First-principles data

* Mo$_{2}$Se$_{3}$Te [P3m1]: LDA calculated E$_{g}$ 0.53 eV; vs experimental value: Mo2Se3Te (alloy, P63/mmc): optical gap 1.42 eV (1 layer, photoluminescence peak)
* SiGe [Imm2]: PBE0 calculated E$_{g}$ 1.77 eV; vs experimental value: Si0.5Ge0.5 (alloy, amorphous): optical gap 1.43 eV (film, hydrogenated a-Si,Ge:H, about 50 at.% Ge, magnetron sputtered, Tauc plot)
* tetragonal O$_{3}$SrTi [I4/mcm]: WC calculated E$_{g}$ 1.83 eV; vs experimental value: band gap 3.22 eV (perovskite, single crystal, 8 K, photoluminescence)
* Cd5S3Se2 [Cm], +3% biaxial strain in the (001) plane, other dimensions held: r2SCAN calculated E$_{g}$ 1.06 eV
* CdSSeZn [P3m1], biaxially strained by +0.75% in the (0001) plane: r2SCAN calculated E$_{g}$ 1.31 eV; vs experimental value: Cd0.5Zn0.5S0.5Se0.5 (wurtzite, P63mc): band gap 2.45 eV (film, 300 K, optical transmission)
* PbZnSSe [P4/mmm], at 2 GPa: r²SCAN+D3(BJ) calculated E$_{g}$ 0.00 eV
* Co$_{2}$Cu$_{3}$ [R-3m], biaxially strained by +1% in the (0001) plane: PBE calculated E$_{g}$ 0.00 eV
* HfSi2O6 [C222], -0.8% biaxial strain in the (100) plane: PBE0 calculated E$_{g}$ 7.32 eV
* α-MgCl2 [R-3m], +1% biaxial strain in the (0001) plane: MS2 calculated E$_{g}$ 6.28 eV; vs experimental value: unstrained MgCl2 (R-3m): band gap 9.2 eV
* Mo$_{5}$Nb$_{2}$Ti [Cm], biaxially strained by -2.4% in the (001) plane: r2SCAN calculated E$_{g}$ 0.00 eV
* AlInSeTe [P3m1], biaxially strained by +1.6% in the (0001) plane, cell otherwise fixed: HSE06@PBE calculated E$_{g}$ 0.88 eV
* NbMoN2 [P-3m1], +3% biaxial strain in the (11-20) plane: PBEsol calculated E$_{g}$ 0.00 eV